compound; symmetry; system; experiment; theory; remark; result
monoclinic Ag3Mg2PtO6; C2/m, monoclinic; -; -; r2SCAN meta-GGA; without LO-TO splitting; highest zone-center phonon 631 cm-1
monoclinic PbCdOCl2; P21/c, monoclinic; hole carriers; -; r2SCAN with spin–orbit coupling; -; "Seebeck coefficient at 900 K (doping 1e+18 per cm³) 776 μV/K; Seebeck coefficient at 900 K (doping 1e+19 per cm³) 578 μV/K; Seebeck coefficient at 900 K (doping 1e+20 per cm³) 380 μV/K; Seebeck coefficient at 900 K (doping 1e+21 per cm³) 185 μV/K"
triclinic CdAlCl4; P-1, triclinic; free carriers (electrons); -; r2SCAN with spin–orbit coupling; -; "Seebeck coefficient at 900 K (doping 1e+18 per cm³) -620 μV/K; Seebeck coefficient at 900 K (doping 1e+19 per cm³) -423 μV/K; Seebeck coefficient at 900 K (doping 1e+20 per cm³) -230 μV/K; Seebeck coefficient at 900 K (doping 1e+21 per cm³) -63 μV/K"
orthorhombic Ca2ZnAs2; Cmc21, orthorhombic; -; -; r2SCAN meta-GGA; -; computed least direct gap 1.33 eV
Mn9Co7; Pm-3m; -; -; GGA-PBEsol; -; "electron phonon coupling lambda (carriers by spin, minority) 0.094; transport electron phonon coupling (carriers by spin, minority) 0.10"
tetragonal SnGe2Si; I-42d, tetragonal; 300 K; -; r2SCAN meta-GGA; -; "median free path (heat carriers) 410 nm; median speed (heat carriers) 2.5 km/s; median lifetime (heat carriers) 150 ps"
triclinic Li6CuB4O10; P-1, triclinic; -; Li6CuB4O10 (P1): volume = 9.40 Å³/atom (153 K, diffraction); r2SCAN meta-GGA; -; volume 9.5 Å³/atom
HgCd2Te3; Cmc21; -; -; r2SCAN+rVV10 and r2SCAN; signs depend on the cell's orientation; "piezoelectric stress coefficient (e15) -0.08 C/m²; piezoelectric stress coefficient (e24) -0.08 C/m²; piezoelectric stress coefficient (e31) -0.12 C/m²; piezoelectric stress coefficient (e32) -0.10 C/m²; piezoelectric stress coefficient (e33) 0.09 C/m²"